DFT results

orthorhombic Sb2Se3 [Pnma, No. 62] (biaxial ε∥ = -3%, (100) plane) was studied in HSE06+D3, where its lattice parameter along the a axis equals 12.57 Å, its lattice parameter b equals 3.844 Å, its lattice parameter c equals 11.20 Å, its crystal density equals 5.896 g/cm3, its mean nearest-neighbour (NN) spacing equals 2.628 Å and its d_min(Se–first shell) equals 2.588 Å. Experiment gives Sb2Se3 (Pnma) a = 11.77, b = 3.962, c = 11.62 Å (diffraction, on the paper's own axes). Experiment gives unstrained Sb2Se3 (orthorhombic, Pnma) a density of 5.8 g/cm³.

Sc4Se3S [Pm-3m, No. 221] was studied in PET-OMAD-S (machine-learned potential), where its minimum optical phonon frequency ω_min at the Γ point (imaginary modes negative) equals 71.38 1/cm.